Calculated properties

compound	space group	case	method	remark	result	experimental value
CoNiTi2O6	R3	+1.5% uniaxial strain along [0001]	PBEsol	-	highest spin magnetic moment among all atomic sites 2.502 μB; E(ε) − E(0) 1.227 meV per atom; uniaxial normal stress (compression negative) 2.960 GPa; electronic density of states near the Fermi level (within about 0.2 eV) 0.699 states/eV per atom; spin polarisation in the vicinity of the Fermi level -100 %	-
monoclinic KCrAs2O7	C2	-	HSE06	-	highest spin magnetic moment among all atomic sites 2.868 μB	-
tetragonal chromium(III) vanadate	I4_1md	under +0.75% shear between [100] and [001]	PBE	-	highest spin magnetic moment among all atomic sites 2.484 μB; E(ε) − E(0) -1.559 meV per atom; shear stress τ -0.157 GPa	unstrained CrVO4 (CrVO4 type, Cmcm): ordered moment 2.1 μB (for Cr, neutron diffraction)
FeCo2F9	P1	-	r²SCAN	-	highest spin magnetic moment among all atomic sites 4.220 μB	-
NiClI	-	sheet, biaxial strain ε_∥ = +1.2%	HSE06	doubtful	highest spin magnetic moment among all atomic sites 1.537 μB	-
tetragonal praseodymium oxide chloride	P4/nmm	-	r²SCAN	-	highest spin magnetic moment among all atomic sites 1.848 μB	-
cubic Sr2TiMnO6	Fm-3m	-	PBE+U	not the ground state	highest spin magnetic moment among all atomic sites 2.768 μB	-
rhombohedral Ta11V2Co13	R-3m	-	PBE	-	highest spin magnetic moment among all atomic sites 1.190 μB	-
orthorhombic MnPtTe2	Pmma	ε_[100] = +1%, uniaxial	HSE06	-	highest spin magnetic moment among all atomic sites 4.148 μB	-
monoclinic InCr2SbO8	C2/c	-	r²SCAN	-	highest spin magnetic moment among all atomic sites 2.130 μB	-
tetragonal YCr4Si2	P4_2/mnm	-	PBE	-	highest spin magnetic moment among all atomic sites 0.000 μB	-
tetragonal manganese(IV) oxide	P4_2nm	ε_[110] = +1%, uniaxial	mBJ	-	highest spin magnetic moment among all atomic sites 2.519 μB	unstrained MnO2 (P42/mnm): ordered moment 2.34 μB (for Mn)